{"formula": "trigonal ReMoS2Te2", "sg": "No. 156", "case": "-2% biaxial strain in the (0001) plane", "xc": "optB88-vdW", "cell volume per atom [Å³ per atom]": 21.0}
{"formula": "monoclinic ordered Sn0.0625Ge0.1875Si0.75", "sg": "No. 8", "case": "+2.4% biaxial strain in the (100) plane", "xc": "DFT (PBEsol)", "cell volume per atom [Å³ per atom]": 22.0}
{"formula": "cubic ZnAlC", "sg": "No. 216", "xc": "PBE+D3", "cell volume per atom [Å³ per atom]": 12.2}
{"formula": "tetragonal RhCuAl4", "sg": "No. 97", "xc": "PET-OMAD-S (machine-learned potential)", "cell volume per atom [Å³ per atom]": 14.8}
{"formula": "hexagonal CsMnI3", "sg": "No. 194", "case": "+2% biaxial strain in the (0001) plane", "xc": "MACE-MPA-0 (machine-learned potential)", "cell volume per atom [Å³ per atom]": 44.2, "lab value": "unstrained CsMnI3 (P63/mmc): volume = 40.42 Å³/atom (diffraction)"}
{"formula": "chalcopyrite MgSiAs2", "xc": "PW91", "cell volume per atom [Å³ per atom]": 24.5}
{"formula": "rhombohedral ordered CdSe0.4Te0.6", "sg": "No. 160", "xc": "DFT (PBE)", "cell volume per atom [Å³ per atom]": 33.6}
{"formula": "10H-ZnS", "sg": "P63mc", "xc": "DFT (PBEsol)", "cell volume per atom [Å³ per atom]": 19.2, "lab value": "volume = 19.76 Å³/atom (10-layer polytype, diffraction)"}
{"formula": "Y2GaVO7", "sg": "Cm", "xc": "PET-OMat-S+D3(BJ) (machine-learned potential)", "cell volume per atom [Å³ per atom]": 14.6}
{"formula": "perovskite-type LaRh3B", "case": "+1.5% uniaxial strain along [001]", "xc": "MACE-MPA-0 (machine-learned potential)", "cell volume per atom [Å³ per atom]": 15.8, "lab value": "unstrained LaRh3B (Pm-3m): volume = 15.42 Å³/atom (diffraction)"}
{"formula": "CuPt-ordered In2PAs", "sg": "R3m", "xc": "PET-OMAD-S (machine-learned potential)", "cell volume per atom [Å³ per atom]": 26.8}
{"formula": "rhombohedral Bi3Se4", "sg": "No. 166", "case": "+1.6% uniaxial strain along [11-20]", "xc": "PBE+D3(BJ)", "cell volume per atom [Å³ per atom]": 28.2, "lab value": "unstrained Bi3Se4 (R-3m): volume = 29.67 Å³/atom (diffraction)"}
{"formula": "Au3Cu5O4", "sg": "C2", "xc": "DFT (r2SCAN)", "cell volume per atom [Å³ per atom]": 14.6}
{"formula": "monoclinic SrMg3Ni2O6", "sg": "No. 8", "xc": "PBE+U", "cell volume per atom [Å³ per atom]": 10.9}
{"formula": "tetragonal ordered Ni3Ga0.5Al0.5", "sg": "No. 123", "case": "-1% biaxial strain in the (001) plane", "xc": "DFT (PBEsol)", "cell volume per atom [Å³ per atom]": 10.9}
{"formula": "tetragonal Na2Mg2CS", "sg": "No. 99", "xc": "PET-MAD-S 1.6 (machine-learned potential)", "cell volume per atom [Å³ per atom]": 18.2}